Simulation summary

hcp Co (#194) was studied in WC, where its calculated energy band gap equals 0.00 eV. Experimentally, it has a band gap of 0 eV (a metal, no gap).

Mg2Cu2BiSb (P-4m2) was studied in hybrid DFT (HSE06), where its calculated energy band gap equals 0.00 eV.

Within PBEsol+DMFT, VPt3S8 (#12) is found to have a calculated energy band gap of 0.00 eV.

Within PBEsol+D3(BJ), InGaS3 (#194) is found to have a calculated energy band gap of 0.00 eV. In experiments on InGaS3 (P61), the band gap is 2.73 eV (imaging spectroscopic ellipsometry).

InGaZnO4 (#160) was studied in DFT-LDA, where its calculated energy band gap equals 1.16 eV. Experimentally, InGaZnO4 (phase not stated) has a band gap of 3.4 eV.

Within evGW0@r²SCAN, orpiment (As2S3) is found to have a calculated energy band gap of 2.90 eV. Experimentally, As2S3 (P21/c) has a band gap of 2.5 eV (monoclinic).

Within DD-r²SCANH, ZnAl2SnO6 (#146) is found to have a calculated energy band gap of 5.78 eV.

ZrSn2S2Se4 (#8) was studied in ωB97X, where its calculated energy band gap equals 5.31 eV.

ordered MoS0.5Se1.5 (#11) was studied in B3PW91, where its calculated energy band gap equals 1.92 eV.

Within DFT (r2SCAN), Sr2MgNbO6 (#12) ((001) biaxial strain, ε = +1.5%) is found to have a calculated energy band gap of 0.00 eV.

HfV2WO10 (#75) (pressure: 5 GPa) was studied in hybrid DFT (HSE06), where its calculated energy band gap equals 2.46 eV.

Within hybrid DFT (HSE06), MgTaCo2 (#225) is found to have a calculated energy band gap of 0.00 eV.

SrVMnP2 (#119) was studied in rVV10 (remark: doubtful), where its calculated energy band gap equals 0.00 eV.

Within DFT (r2SCAN), PdInF6 (#2) (-2.4% [100] uniaxial strain) is found to have a calculated energy band gap of 0.00 eV.

Within SCAN+rVV10, ordered HgGeSe0.5S0.5 (#42) is found to have a calculated energy band gap of 0.00 eV.

Ag (#229) was studied in r²SCAN-L, where its calculated energy band gap equals 0.00 eV. As measured, Ag (Fm-3m) has a band gap of 0 eV (a metal, no gap).